DFT results

SnO (space group Cmc21), under an applied pressure of 0.5 GPa
functional: PBE+D3(BJ)
CBM effective mass: 0.26 m_0

B7N6P (space group I-4m2), (001) in-plane biaxial strain of +2.25%, no out-of-plane cell relaxation
functional: PET-OMAD-S (machine-learned potential)
E_strained − E_unstrained: 14.59 meV/atom
avg. in-plane stress (+ = tension): 15.28 GPa

cubic K2SeBr6 (space group Fm-3m)
functional: revPBE
CBM effective mass: 0.52 m_0

Sr3HfTi2O9 (space group P-3m1)
functional: GGA-PBE
remark: doubtful: it includes the strain energy of another functional's geometry
ΔEf: -3.21 eV atom⁻¹

ordered Mg0.25Zn0.75Te (space group P3m1), in the CdZn3Te4 lattice
functional: GGA-PBEsol
calculated E_gap: 1.05 eV
measured: unstrained Mg0.25Zn0.75Te (alloy, F-43m): band gap 2.4 eV (UV-vis-NIR transmittance)

HfMoO4 (space group P4/mmm)
functional: r²SCAN
remark: not the ground state; doubtful: it includes the strain energy of another functional's geometry
ΔEf: -2.91 eV atom⁻¹

ordered MoS0.5Se1.5, 2D sheet, uniaxial Δa/a0 = +3.2%, with a the shortest lattice vector
functional: r²SCAN
remark: doubtful
ionization potential (IP): 5.52 eV

GaAlAs2 (space group Pmn21)
functional: PET-MAD-S 1.6 (machine-learned potential)
mean atomic volume: 22.9 A^3/atom

SiO2 (space group Ama2), +1% (100) biaxial strain
functional: LDA
mh* (harmonic average over directions): 3.588 m_0

HfTaSe4, 2D sheet, strained -1.5% along both in-plane axes
functional: PBEsol+SOC
work function: 4.88 eV

Sr2LaRuO6 (space group R-3), -1.5% (11-20) biaxial strain
functional: PBE0@PBE
maximum spin magnetic moment on a single atom: 2.013 μ_B

In3GaSbAs3 (space group Pmm2)
functional: MACE-MPA-0 (machine-learned potential)
mean atomic volume: 29.8 A^3/atom

CsMnCl3 (space group R3m)
functional: GGA-PBEsol
net magnetization: 0.33 μ_B/atom

CdBiSbTe4, 2D sheet, in the MnBiSbTe4 lattice
functional: HSE06
calculated E_gap: 0.88 eV

Pb2HfZrO6 (space group P4/mmm)
functional: GGA-PBE
remark: doubtful
CBM effective mass: 0.28 m_0

delta3-MoN, +1.6% (0001) biaxial strain
functional: r²SCAN
strain perpendicular to the (0001) plane: -0.969 %

ε-FeSi, +1% (111) biaxial strain
functional: r2SCAN+rVV10
calculated Eg (direct): 0.325 eV
measured: unstrained FeSi (cubic FeSi (B20), P213): smallest direct gap 0.07 eV (single crystal, 7 K, spectroscopic ellipsometry)

Ge3Si (space group P-4m2), -0.75% uniaxial strain along [100]
functional: GGA-PBE
mean atomic volume: 22.9 A^3/atom

wurtzite CdSe, (11-20) in-plane biaxial strain of +1.6%, no out-of-plane cell relaxation
functional: HSE06@PBE
calculated Eg (direct): 1.303 eV
measured: unstrained CdSe (P63mc): band gap 1.74 eV (300 K)

Ba2ScTaO6 (space group Pmm2), -3% uniaxial strain along [100]
functional: B3LYP
calculated Eg (direct): 3.519 eV
measured: unstrained Ba2ScTaO6 (Fm-3m): band gap 4.66 eV (powder, diffuse reflectance)

Mg2CdPAs (space group P3m1), +2.4% biaxial strain in the (0001) plane
functional: LDA
calculated Eg (direct): 0.280 eV

Na6Sn2S7 (space group C2/c), (100) in-plane biaxial strain of -2.25%, no out-of-plane cell relaxation
functional: rev-vdW-DF2
calculated Eg (direct): 2.014 eV

MnCoPt3Ni3 (space group P-4m2), -1.5% biaxial strain in the (001) plane
functional: LDA
average DOS within approximately ±0.2 eV of the Fermi level: 1.420 states/eV per atom
spin polarization near the Fermi level: 43.71 %
maximum spin magnetic moment on a single atom: 2.760 μ_B
E_strained − E_unstrained: 5.849 meV/atom
avg. in-plane stress (+ = tension): -5.395 GPa

CoPt2NiSi4 (space group Pm), +1.5% (001) biaxial strain
functional: GGA-PBE
unit-cell parameter a: 5.401 Å
b-axis length: 3.531 Å
unit-cell edge length c: 5.822 Å
theoretical density: 9.276 g/cc
average distance from each atom to its closest neighbor: 2.343 Å
smallest first-neighbour distance of platinum: 2.443 Å